{"formula": "K3NaW2O8", "sg": "C2/c", "xc": "r2SCAN meta-GGA", "optical dielectric constant": 2.59, "lattice contribution to the permittivity ε_latt": 4.57, "refractive index n": 1.61, "birefringence Δn": 0.025, "sub-gap reflectivity R": 0.055, "electronic part of the polarisability (αel) [Å³ per formula unit]": 19.8}
{"formula": "cubic perovskite PbCsF3", "xc": "r2SCAN meta-GGA", "remark": "has imaginary modes", "maximum imaginary frequency in the phonon spectrum (given as negative) [cm^-1]": -68, "high-frequency edge of the phonon DOS [cm^-1]": 431, "frequency of the highest longitudinal optical (LO) mode at the Γ point [cm^-1]": 350}
{"formula": "LaRu2As2", "sg": "I4/mmm", "xc": "r2SCAN meta-GGA", "phonon energy ħω below which 50% of the resistivity ρ(77 K) arises [meV]": 4.1}
{"formula": "AgSbTeO6", "sg": "P-31c", "xc": "r2SCAN meta-GGA", "rms vibrational amplitude of silver along a single axis at T = 298 K [angstrom]": 0.124, "rms vibrational amplitude of antimony along a single axis at T = 298 K [angstrom]": 0.082, "rms vibrational amplitude of tellurium along a single axis at T = 298 K [angstrom]": 0.080, "rms vibrational amplitude of oxygen along a single axis at T = 298 K [angstrom]": 0.098}
{"formula": "ZnY2Se4", "sg": "Fd-3m", "xc": "r2SCAN+rVV10", "vibrational free energy at 50 K [meV atom⁻¹]": 25, "vibrational free energy at 100 K [meV atom⁻¹]": 20, "vibrational free energy at 200 K [meV atom⁻¹]": -2, "vibrational free energy at 298 K [meV atom⁻¹]": -36, "vibrational free energy at 600 K [meV atom⁻¹]": -183, "vibrational free energy at 1000 K [meV atom⁻¹]": -438}
{"formula": "GeSbS", "sg": "Pnna", "case": "at 600 K", "xc": "r2SCAN+rVV10", "heat-carrier mean free path (median) [nm]": 31, "median vg (heat carriers) [km s⁻¹]": 1.5, "thermal-conductivity-weighted median phonon lifetime [ps]": 17}
{"formula": "Al4CaTe7", "sg": "Pmn2_1", "case": "at 300 K", "xc": "r2SCAN+rVV10", "phonon frequency below which 50% of the heat is carried [cm^-1]": 26, "phonon frequency below which 90% of the heat is carried [cm^-1]": 83}
{"formula": "Ga2Ag2Se3S", "sg": "C2", "xc": "r2SCAN meta-GGA", "remark": "signs depend on the cell's orientation", "piezoelectric tensor component e14 [C/m2]": -0.08, "piezoelectric tensor component e16 [C/m2]": -0.15, "piezoelectric tensor component e21 [C/m2]": -0.09, "piezoelectric tensor component e22 [C/m2]": 0.07, "piezoelectric tensor component e23 [C/m2]": 0.46, "piezoelectric tensor component e25 [C/m2]": 0.14}
{"formula": "GaYTe3", "sg": "Ama2", "case": "hole-type charge carriers", "xc": "HSE06 with spin–orbit coupling", "maximum PF/τ at 300 K [×10¹⁰ W/(m K² s)]": 3.6, "maximum PF/τ at 600 K [×10¹⁰ W/(m K² s)]": 8.1, "maximum PF/τ at 900 K [×10¹⁰ W/(m K² s)]": 13}
{"formula": "Na2Mg2AsP", "sg": "P4mm", "case": "at 300 K", "xc": "r2SCAN meta-GGA", "phonon frequency below which 50% of the heat is carried [cm^-1]": 54, "phonon frequency below which 90% of the heat is carried [cm^-1]": 269}
{"formula": "Ni4MgO8", "sg": "R-3m", "xc": "r2SCAN+U and HSE06", "optical dielectric constant": 6.60, "lattice contribution to the permittivity ε_latt": 3.52, "refractive index n": 2.57, "birefringence Δn": 1.106, "sub-gap reflectivity R": 0.193, "electronic part of the polarisability (αel) [Å³ per formula unit]": 21.0}
{"formula": "Ca3MoO6", "sg": "R-3", "xc": "r2SCAN meta-GGA", "remark": "without LO-TO splitting", "highest-frequency Γ mode without LO–TO splitting [cm^-1]": 778}
{"formula": "ScGe2TaO8", "sg": "I-4m2", "case": "hole-type charge carriers", "xc": "r2SCAN with spin–orbit coupling", "thermoelectric power at 600 K and a carrier density of 1e+18 cm⁻³ [μV/K]": 810, "thermoelectric power at 600 K and a carrier density of 1e+19 cm⁻³ [μV/K]": 612, "thermoelectric power at 600 K and a carrier density of 1e+20 cm⁻³ [μV/K]": 415, "thermoelectric power at 600 K and a carrier density of 1e+21 cm⁻³ [μV/K]": 229}
{"formula": "AuSb2S2", "sg": "P2_1/m", "xc": "r2SCAN with spin–orbit coupling", "remark": "The undoped crystal's own electrons and holes change the coefficient by 10 μV/K or more up to 10²¹ per cm³ at 300 K, up to 10²¹ at 600 K and up to 10²¹ at 900 K, and the second set's often at heavier doping and lower temperature too. Those values hang on the overlap, and on giving electrons and holes the same relaxation time. r2SCAN can close a real gap. HSE06 gives these bands no gap", "intrinsic S at 300 K [μV/K]": 4, "intrinsic S at 600 K [μV/K]": 5, "intrinsic S at 900 K [μV/K]": 6}
{"formula": "AgSrAs", "sg": "P6_3/mmc", "case": "conduction electrons", "xc": "r2SCAN with spin–orbit coupling", "remark": "The undoped crystal's own electrons and holes change the coefficient by 10 μV/K or more up to 10¹⁸ per cm³ at 600 K and up to 10¹⁹ at 900 K, and the second set's often at heavier doping and lower temperature too. Those values hang on the gap, and on giving electrons and holes the same relaxation time. r2SCAN usually makes a gap too narrow. HSE06 gives these bands a gap of 0.32 eV", "maximum PF/τ at 300 K with a Seebeck coefficient of at least 100 μV/K in magnitude [×10¹⁰ W/(m K² s)]": 0.90}
{"formula": "Tl6SI4", "sg": "P4/mnc", "xc": "r2SCAN+rVV10", "rms vibrational amplitude of thallium along a single axis at T = 298 K [angstrom]": 0.179, "rms vibrational amplitude of sulfur along a single axis at T = 298 K [angstrom]": 0.142, "rms vibrational amplitude of iodine along a single axis at T = 298 K [angstrom]": 0.180}
{"formula": "V2ZnS4", "sg": "Ima2", "xc": "r2SCAN meta-GGA", "remark": "without LO-TO splitting", "highest-frequency Γ mode without LO–TO splitting [cm^-1]": 398}
{"formula": "BaYAuSe3", "sg": "Cmcm", "xc": "r2SCAN with spin–orbit coupling", "undoped thermopower at 900 K with ∇T along a [μV/K]": -156, "intrinsic b-axis thermopower at 900 K [μV/K]": -194, "Sc (undoped, 900 K) [μV/K]": 366}
{"formula": "orthorhombic InGdO3", "xc": "r2SCAN meta-GGA", "remark": "without LO-TO splitting", "highest-frequency Γ mode without LO–TO splitting [cm^-1]": 618, "measured": "InGdO3 (P63cm): highest zone-centre phonon 607 cm⁻¹ (powder, Raman scattering)"}
{"formula": "In3GaF6", "sg": "Fmmm", "case": "electrons", "xc": "r2SCAN with spin–orbit coupling", "thermoelectric power at 900 K and a carrier density of 1e+18 cm⁻³ [μV/K]": -683, "thermoelectric power at 900 K and a carrier density of 1e+19 cm⁻³ [μV/K]": -488, "thermoelectric power at 900 K and a carrier density of 1e+20 cm⁻³ [μV/K]": -293, "thermoelectric power at 900 K and a carrier density of 1e+21 cm⁻³ [μV/K]": -112}
{"formula": "wurtzite InSb", "sg": "P6_3mc", "case": "conduction electrons", "xc": "r2SCAN with spin–orbit coupling", "remark": "The undoped crystal's own electrons and holes change the coefficient by 10 μV/K or more up to 10¹⁸ per cm³ at 600 K and up to 10¹⁹ at 900 K, and the second set's often at heavier doping and lower temperature too. Those values hang on the gap, and on giving electrons and holes the same relaxation time. r2SCAN can close a real gap. HSE06 gives these bands a gap of 0.12 eV", "maximum PF/τ at 600 K with a Seebeck coefficient of at least 100 μV/K in magnitude [×10¹⁰ W/(m K² s)]": 6.3}
{"formula": "TaMg2LaN4", "sg": "Pmn2_1", "case": "at 600 K", "xc": "r2SCAN meta-GGA", "phonon frequency below which 50% of the heat is carried [cm^-1]": 49, "phonon frequency below which 90% of the heat is carried [cm^-1]": 226}
{"formula": "Sb2Te5", "sg": "C2/m", "xc": "r2SCAN with spin–orbit coupling", "remark": "The undoped crystal's own electrons and holes change the coefficient by 10 μV/K or more up to 10¹⁹ per cm³ at 600 K and up to 10¹⁹ at 900 K, and the second set's often at heavier doping and lower temperature too. Those values, of which some even have their sign reversed, hang on the gap, and on giving electrons and holes the same relaxation time. r2SCAN usually makes a gap too narrow. HSE06 gives these bands a gap of 0.49 eV", "intrinsic electrical conductivity divided by the relaxation time at 300 K [×10¹⁸ per Ω m s]": 0.0054, "intrinsic electrical conductivity divided by the relaxation time at 600 K [×10¹⁸ per Ω m s]": 0.28, "intrinsic electrical conductivity divided by the relaxation time at 900 K [×10¹⁸ per Ω m s]": 1.3}
{"formula": "MoP2O8", "sg": "P2_12_12", "case": "conduction electrons", "xc": "r2SCAN with spin–orbit coupling", "remark": "The electrons are so heavy that they may hop rather than move in bands, which the calculation assumes", "thermoelectric power at 600 K and a carrier density of 1e+18 cm⁻³ [μV/K]": -798, "thermoelectric power at 600 K and a carrier density of 1e+19 cm⁻³ [μV/K]": -600, "thermoelectric power at 600 K and a carrier density of 1e+20 cm⁻³ [μV/K]": -401, "thermoelectric power at 600 K and a carrier density of 1e+21 cm⁻³ [μV/K]": -200}